Calculated properties

PBEsol run on Ca2YS3 (P-3m1) finished: density of states within about 0.2 eV of the Fermi level = 0.215 states/eV per atom
SCAN+rVV10 run on Si₂CGe (#42), -2.4% uniaxial deformation along [001] finished: density of states within about 0.2 eV of the Fermi level = 0.030 states/eV per atom, energy relative to the unstrained cell = 5.269 meV/atom, uniaxial stress, positive in tension = -4.228 GPa
HISS run on NbW3 (Immm), at 2 GPa finished: density of states within about 0.2 eV of the Fermi level = 0.291 states/eV per atom, mean Fermi velocity = 8.979 10⁵ m/s
BEEF-vdW run on Cr₂Ti₃ (#166), lattice fixed to that of Ti₃Mo₂ finished: density of states within about 0.2 eV of the Fermi level = 1.078 states/eV per atom
LDA run on Ti₂SiC (#160) finished: density of states within about 0.2 eV of the Fermi level = 0.466 states/eV per atom, mean Fermi velocity = 4.283 10⁵ m/s
HSE12 run on Ba5In (P4/mmm), -1.2% biaxial strain in the (100) plane finished: density of states within about 0.2 eV of the Fermi level = 1.040 states/eV per atom, energy relative to the unstrained cell = 1.436 meV/atom, mean in-plane stress, positive in tension = -0.306 GPa
optB88-vdW run on GaPd₂Mg₂ (#71) finished: density of states within about 0.2 eV of the Fermi level = 0.359 states/eV per atom
vdW-DF-cx run on Nb4InC2Te (P-6m2) finished: density of states within about 0.2 eV of the Fermi level = 0.514 states/eV per atom
rev-vdW-DF2 run on CsCl-type ZnLu finished: density of states within about 0.2 eV of the Fermi level = 0.863 states/eV per atom, mean Fermi velocity = 3.961 10⁵ m/s, shear modulus (Hill average) = 38.36 GPa, Young's modulus (Hill average) = 97.29 GPa, elastic constant C11 = 100.2 GPa, elastic constant C12 = 54.79 GPa
WC run on Au₃Mg₂Ca (#123) finished: density of states within about 0.2 eV of the Fermi level = 0.360 states/eV per atom
HSE06 run on AgAuZr₂ (#25) finished: density of states within about 0.2 eV of the Fermi level = 0.703 states/eV per atom, mean Fermi velocity = 4.527 10⁵ m/s
PBEsol run on SnCuHf (#186) finished: density of states within about 0.2 eV of the Fermi level = 0.381 states/eV per atom
LDA run on Ni₂PdCoN (#123) finished: density of states within about 0.2 eV of the Fermi level = 1.323 states/eV per atom, spin polarisation near the Fermi level = -45.52 %, largest spin moment on one atom = 1.393 μB
HSE12s run on SnIn₂AgAu₂ (#115), (001)-plane biaxial strain: -2.25%, cell clamped out of plane finished: density of states within about 0.2 eV of the Fermi level = 0.279 states/eV per atom, mean in-plane stress, positive in tension = -4.170 GPa
r2SCAN+rVV10 run on Ni₂Ta (#191), lattice fixed to that of MoNi₂ finished: density of states within about 0.2 eV of the Fermi level = 1.048 states/eV per atom, mean Fermi velocity = 4.007 10⁵ m/s, largest spin moment on one atom = 0.000 μB
PBEsol run on Bi₃AuNi (#11) finished: density of states within about 0.2 eV of the Fermi level = 0.452 states/eV per atom, shear modulus (Hill average) = 18.32 GPa, Young's modulus (Hill average) = 49.97 GPa, Poisson's ratio (Hill average) = 0.364, longitudinal speed of sound in a polycrystal = 2.651 km/s, transverse speed of sound in a polycrystal = 1.225 km/s
MS-B86bl run on MnCuAs (#129), -3% equibiaxial strain in (001) (remark: not the ground state) finished: density of states within about 0.2 eV of the Fermi level = 0.552 states/eV per atom, spin polarisation near the Fermi level = -10.43 %, largest spin moment on one atom = 3.042 μB; vs measured: MnCuAs (tetragonal Cu2Sb type, P4/nmm): ordered moment 3.6 μB (film, for Mn, 300 K, neutron diffraction)
LAK run on Ga₅CuY (#123) finished: density of states within about 0.2 eV of the Fermi level = 0.331 states/eV per atom
optB88-vdW run on CuBa (#63), lattice fixed to that of BaZn finished: density of states within about 0.2 eV of the Fermi level = 0.927 states/eV per atom, mean Fermi velocity = 3.611 10⁵ m/s
vdW-DF3-opt2 run on TaZn3 (P4/mmm) finished: density of states within about 0.2 eV of the Fermi level = 0.266 states/eV per atom
r2SCAN run on AlAg₄Y (#216), lattice fixed to that of YAg₄In (remark: doubtful: the average over energy may be far from the value at the Fermi level itself, and can even change the other way) finished: density of states within about 0.2 eV of the Fermi level = 0.193 states/eV per atom
LDA run on Pb₄GeSn₃ (#38), -0.8% equibiaxial strain in (010) finished: density of states within about 0.2 eV of the Fermi level = 0.168 states/eV per atom, energy relative to the unstrained cell = 1.107 meV/atom, mean in-plane stress, positive in tension = -0.555 GPa
optB88-vdW run on GaLu₂Te (#166) finished: density of states within about 0.2 eV of the Fermi level = 0.374 states/eV per atom, mean Fermi velocity = 5.664 10⁵ m/s
PBEsol+D3(BJ) run on In₂CuAg₃ (#6) finished: density of states within about 0.2 eV of the Fermi level = 0.270 states/eV per atom